DFT results

LDA run on CaTl₃ (Pm3̄m, No. 221) finished: density of electronic states g(E) within roughly 0.2 eV on either side of the Fermi level = 0.522 states/eV per atom, mean Fermi velocity ⟨vF⟩ = 9.184 10⁵ m/s
GGA-PBE run on TiTaGe2 (Pmmm) finished: volume = 16.5 Å³ per atom
PET-OMAD-S (machine-learned potential) run on NbV₂B₆ (R3̄m, No. 166) finished: volume = 8.2 Å³ per atom
PET-OMAD-S (machine-learned potential) run on In (I4/mmm), at 4 GPa (remark: doubtful: it relaxed to a cell whose proportions differ from the given one's by over 8%) finished: volume = 23.6 Å³ per atom [measured: In (I4/mmm) at ambient pressure: volume = 26.02 Å³/atom (diffraction)]
r²SCAN+D3(BJ) run on Al₃SbAs₂ (I4̄m2, No. 119) finished: harmonic average of the effective mass of holes over crystal directions = 0.243 m0
EAM (force field) run on AlCu (R3̄m, No. 166) (remark: doubtful: it relaxed to a cell whose proportions differ from the given one's by over 8%) finished: volume = 14.4 Å³ per atom [measured: AlCu (C2/m): volume = 14.03 Å³/atom (diffraction)]
r²SCAN run on TiRhAl₂ (P4/mmm, No. 123) finished: density of electronic states g(E) within roughly 0.2 eV on either side of the Fermi level = 0.677 states/eV per atom, mean Fermi velocity ⟨vF⟩ = 4.051 10⁵ m/s, Hill shear modulus = 73.52 GPa, isotropic Young's modulus in the Voigt–Reuss–Hill (VRH) scheme = 191.0 GPa, elastic stiffness constant C11 = 224.7 GPa, elastic stiffness constant C12 = 140.4 GPa
LDA run on rock-salt NaBr (Fm-3m) finished: Hill shear modulus = 14.29 GPa, isotropic Young's modulus in the Voigt–Reuss–Hill (VRH) scheme = 36.44 GPa, elastic stiffness constant C11 = 59.04 GPa, elastic stiffness constant C12 = 11.05 GPa, elastic stiffness constant C44 = 9.96 GPa, highest Γ-point phonon frequency of the simulation cell = 166.5 cm^-1 [measured: shear modulus = 11 GPa (cubic, polycrystal, 293 K), Young's modulus = 30 GPa (polycrystal, 298 K), C11 = 39.7 GPa (cubic, single crystal, 300 K), C12 = 10.13 GPa (single crystal, 298 K), C44 = 10 GPa]
GGA-PBE run on B3 AlAs, +1.6% equibiaxial strain in (111) finished: me* = 0.33 m0 [measured: unstrained AlAs (F-43m): electron mass = 0.71 m_e (density-of-states, X minimum)]
PBEsol on HSE06 bands + spin-orbit coupling run on AlBNAs (R3m, No. 160) (remark: doubtful) finished: directionally averaged hole mobility at room temperature = 282.8 cm²/(V s), basal-plane hole mobility at room temperature = 408.3 cm²/(V s), mobility of holes in the c direction at room temperature = 31.89 cm²/(V s), average hole drift mobility in the plane of strain at room temperature = 408.3 cm²/(V s), μh (300 K, perpendicular to the strained plane) = 31.89 cm²/(V s)
PBE0 run on AlBP₂ (P4̄m2, No. 115), uniaxial [100] strain of +1% finished: calculated electronic band gap = 2.12 eV
GGA-PBEsol run on TiNbC (P3m1, No. 156) (remark: without LO-TO splitting) finished: top zone-centre optical mode = 633 cm^-1
GGA-PBEsol run on body-centered cubic Li finished: elastic stiffness constant C44 = 11.05 GPa, Drude plasma energy ħω_p averaged over directions = 6.719 eV, ρ0λ averaged over transport directions = 9.418 10⁻¹⁶ Ω m², isotropic Poisson ratio (VRH) = 0.357 [measured: C44 = 10.8 GPa (bcc, single crystal, 78 K, adiabatic), plasma energy = 6.4 eV (by fitting optical data), Poisson's ratio = 0.36 (bcc, 298 K)]
r²SCAN run on W₃Nb₂ (I4/mmm, No. 139) finished: ρλ perpendicular to the c-axis = 8.008 10⁻¹⁶ Ω m², c-axis resistivity–mean free path product = 10.32 10⁻¹⁶ Ω m², isotropic Poisson ratio (VRH) = 0.321, longitudinal wave speed cL in a polycrystal = 5.165 km/s, transverse wave speed cT in a polycrystalline solid = 2.651 km/s, Debye temperature ΘD from the average sound velocity = 346.5 K
GW (G0W0@LDA) run on rock-salt CaSe (Fm-3m) finished: calculated smallest direct gap = 4.388 eV [measured: smallest direct gap = 4.9 eV (NaCl structure, 2 K, at X)]
GGA-PBEsol run on Zn₄Te₃O (P4̄3m, No. 215) finished: volume = 23.1 Å³ per atom